First-principles data

sodium manganese indium sulfide (NaMn<sub>2</sub>InS<sub>4</sub>) [No. 121] was studied in SevenNet-l3i5 (machine-learned potential), where its isotropic shear modulus μ (Hill approximation) equals 11.25 GPa, its aggregate Young's modulus Y (VRH) equals 31.26 GPa, its Poisson's ratio (Voigt–Reuss–Hill average) equals 0.390, its longitudinal wave speed c<sub>L</sub> in a polycrystal equals 4.412 km s⁻¹, its transverse wave speed c<sub>T</sub> in a polycrystalline solid equals 1.875 km s⁻¹ and its θ<sub>D</sub>^el equals 217.6 K.
Within MACE-MPA-0 (machine-learned potential), lithium metaarsenite [No. 166] is found to have an isotropic shear modulus μ (Hill approximation) of 19.72 GPa, an aggregate Young's modulus Y (VRH) of 54.07 GPa, a C<sub>11</sub> of 124.1 GPa, a C<sub>12</sub> of 58.08 GPa, a C<sub>13</sub> of 41.30 GPa and a C<sub>33</sub> of 104.7 GPa.
Within PET-OMat-S (machine-learned potential), the Y-Pt-Ga compound YPtGa [No. 189] is found to have an isotropic shear modulus μ (Hill approximation) of 34.13 GPa, an aggregate Young's modulus Y (VRH) of 92.33 GPa, a C<sub>11</sub> of 153.9 GPa, a C<sub>12</sub> of 75.98 GPa, a C<sub>13</sub> of 94.01 GPa and a C<sub>33</sub> of 111.6 GPa.
Within MACE-MPA-0 (machine-learned potential), TaMoIr3Co3 [Amm2] is found to have an isotropic shear modulus μ (Hill approximation) of 132.5 GPa and an aggregate Young's modulus Y (VRH) of 344.8 GPa.
Within MACE-MPA-0 (machine-learned potential), vacancy-ordered double perovskite cesium hexachlorostannate is found to have an isotropic shear modulus μ (Hill approximation) of 6.01 GPa, an aggregate Young's modulus Y (VRH) of 14.78 GPa, a C<sub>11</sub> of 18.47 GPa, a C<sub>12</sub> of 4.40 GPa, a C<sub>44</sub> of 5.41 GPa and a Poisson's ratio (Voigt–Reuss–Hill average) of 0.229.
Within PET-OMat-S (machine-learned potential), ruthenium cobalt nickel silicide (Ru<sub>2</sub>CoNiSi<sub>8</sub>) [No. 10] is found to have an isotropic shear modulus μ (Hill approximation) of 34.23 GPa, an aggregate Young's modulus Y (VRH) of 95.72 GPa, a Poisson's ratio (Voigt–Reuss–Hill average) of 0.398, a longitudinal wave speed c<sub>L</sub> in a polycrystal of 6.172 km s⁻¹, a transverse wave speed c<sub>T</sub> in a polycrystalline solid of 2.538 km s⁻¹ and a θ<sub>D</sub>^el of 353.4 K.
indium aluminum oxide (In<sub>3</sub>AlO<sub>6</sub>) [No. 148] (R3 site ordering, fraction of unlike pairs = 12%) was studied in MACE-MPA-0 (machine-learned potential), where its isotropic shear modulus μ (Hill approximation) equals 67.94 GPa, its aggregate Young's modulus Y (VRH) equals 179.5 GPa, its maximum phonon frequency at Γ (simulation cell) equals 626.5 cm^-1, its E<sub>rel</sub> (reference: R3 ordering, 50% unlike pairs) equals 21.28 meV per atom, its Poisson's ratio (Voigt–Reuss–Hill average) equals 0.321 and its longitudinal wave speed c<sub>L</sub> in a polycrystal equals 6.328 km s⁻¹.
Within MACE-MPA-0 (machine-learned potential), the Ta-Al-Co compound TaAlCo<sub>6</sub> [No. 187] is found to have an isotropic shear modulus μ (Hill approximation) of 65.19 GPa, an aggregate Young's modulus Y (VRH) of 176.1 GPa, a C<sub>11</sub> of 292.1 GPa, a C<sub>12</sub> of 184.9 GPa, a C<sub>13</sub> of 118.2 GPa and a C<sub>33</sub> of 344.0 GPa.
Within MACE-MPA-0 (machine-learned potential), tantalum niobium arsenide (TaNb<sub>4</sub>As<sub>5</sub>) [No. 12] is found to have an isotropic shear modulus μ (Hill approximation) of 46.60 GPa, an aggregate Young's modulus Y (VRH) of 125.2 GPa, a Poisson's ratio (Voigt–Reuss–Hill average) of 0.344, a longitudinal wave speed c<sub>L</sub> in a polycrystal of 4.818 km s⁻¹, a transverse wave speed c<sub>T</sub> in a polycrystalline solid of 2.350 km s⁻¹ and a θ<sub>D</sub>^el of 298.6 K.
Pt<sub>3</sub>Pd<sub>3</sub>GeSi<sub>2</sub> [No. 174] was studied in MACE-MPA-0 (machine-learned potential), where its isotropic shear modulus μ (Hill approximation) equals 45.37 GPa, its aggregate Young's modulus Y (VRH) equals 125.8 GPa, its C<sub>11</sub> equals 250.8 GPa, its C<sub>12</sub> equals 170.2 GPa, its C<sub>13</sub> equals 156.1 GPa and its C<sub>33</sub> equals 206.8 GPa.
hexagonal close-packed ruthenium (at 4 GPa) was studied in MACE-MPA-0 (machine-learned potential), where its isotropic shear modulus μ (Hill approximation) equals 222.6 GPa, its aggregate Young's modulus Y (VRH) equals 558.2 GPa, its C<sub>11</sub> equals 706.3 GPa, its C<sub>12</sub> equals 214.2 GPa, its C<sub>13</sub> equals 216.7 GPa and its C<sub>33</sub> equals 692.1 GPa. Measurements on Ru (P63/mmc) at ambient pressure find a C33 of 624 GPa. Measurements on Ru (hcp, P63/mmc) at ambient pressure find a shear modulus of 173 GPa (298 K, annealed), a Young's modulus of 422 GPa, a C11 of 562.6 GPa (single crystal, 298 K), a C12 of 187.8 GPa (single crystal, 298 K, adiabatic) and a C13 of 168 GPa (300 K).
Li3TaSe2Te2 [Cc] was studied in MACE-MPA-0 (machine-learned potential), where its isotropic shear modulus μ (Hill approximation) equals 6.51 GPa, its aggregate Young's modulus Y (VRH) equals 16.80 GPa, its maximum phonon frequency at Γ (simulation cell) equals 362.6 cm^-1 and its E − E(Cmm2 ordering) equals 4.590 meV per atom.
Within MACE-MPA-0 (machine-learned potential), ZrMoN2 [P-3m1] is found to have an isotropic shear modulus μ (Hill approximation) of 110.1 GPa, an aggregate Young's modulus Y (VRH) of 291.2 GPa, a C<sub>11</sub> of 376.3 GPa, a C<sub>12</sub> of 178.9 GPa, a C<sub>13</sub> of 224.6 GPa and a C<sub>33</sub> of 501.1 GPa.
Within PET-MAD-S 1.6 (machine-learned potential), GaAlAsSb [Pmm2] is found to have an isotropic shear modulus μ (Hill approximation) of 33.56 GPa and an aggregate Young's modulus Y (VRH) of 84.49 GPa.
Within PBEsol, hexagonal diamond silicon is found to have an isotropic shear modulus μ (Hill approximation) of 60.68 GPa, an aggregate Young's modulus Y (VRH) of 149.8 GPa, a total energy with respect to the diamond structure of 9.20 meV per atom, a Poisson's ratio (Voigt–Reuss–Hill average) of 0.234 and an empirical Vickers hardness estimate of 9.163 GPa. In experiments on Si (Fd-3m), the shear modulus is 67 GPa (polycrystal, 298 K) and the Poisson's ratio is 0.27 (298 K). In experiments on Si (diamond, Fd-3m), the Young's modulus is 169 GPa (298 K, in the (111) plane) and the Knoop hardness is 1150 kgf/mm² (300 K).
Within SevenNet-0 (machine-learned potential), Pb<sub>6</sub>Se<sub>5</sub>Te [No. 156] is found to have an isotropic shear modulus μ (Hill approximation) of 4.50 GPa, an aggregate Young's modulus Y (VRH) of 12.79 GPa, a C<sub>11</sub> of 38.70 GPa, a C<sub>12</sub> of 37.89 GPa, a C<sub>13</sub> of 8.97 GPa and a C<sub>33</sub> of 57.92 GPa.